DFT results

SCAN run on Ga2Ru in Fddd finished: ΔHf = -0.46 eV atom⁻¹; vs lab value: formation enthalpy = -123 kJ/mol, or -0.4249 eV/atom (powder, high-temperature direct synthesis calorimetry)
BEEF-vdW run on MnFe2Si in Fm-3m finished: ΔHf = -0.31 eV atom⁻¹